First-principles data

DFT-LDA predicts that Zn3MgNa2K2P4 (space group Fmm2, no. 42) has a V/N of 20.2 Å^3/atom. HISS+SOC predicts that Cd2Ge2P3Sb (space group C2, no. 5) has a V/N of 24.0 Å^3/atom. SevenNet-l3i5+D3(BJ) (machine-learned potential) predicts that AuRbCs3I2Cl (space group Pm, no. 6) has a V/N of 48.1 Å^3/atom. DFT-LDA gives Sn3In3Sr2BaH3 (space group R3, no. 146) a V/N of 23.4 Å^3/atom. hybrid DFT (HSE06) predicts that TiScB4 (space group Immm, no. 71) has a V/N of 9.1 Å^3/atom. DFT (r2SCAN) gives rhenium (Re) (space group Pm-3n, no. 223) a V/N of 14.9 Å^3/atom. In experiments on Re (P63/mmc), the volume is 14.71 Å³/atom (diffraction). DFT (r2SCAN) gives Ga3InY4Se2 (space group Pm, no. 6) a V/N of 23.3 Å^3/atom. rVV10 gives SnPtSSe3 (space group P3m1) a V/N of 23.5 Å^3/atom. hybrid DFT (HSE06) predicts that Sr2Mn2OSe2F2 (space group I4/mmm) (at 12 GPa) has a V/N of 15.8 Å^3/atom. DFT (PBEsol) predicts that In2AlCo4Ge (space group Pmmm, no. 47) (biaxially strained by +1.5% in the (001) plane) has a V/N of 13.4 Å^3/atom. r2SCAN-L predicts that AlCuRh (space group P-3m1, no. 164) has a V/N of 13.1 Å^3/atom. optB86b-vdW predicts that Ta2W3C5 (space group P-6m2, no. 187) has a V/N of 10.9 Å^3/atom.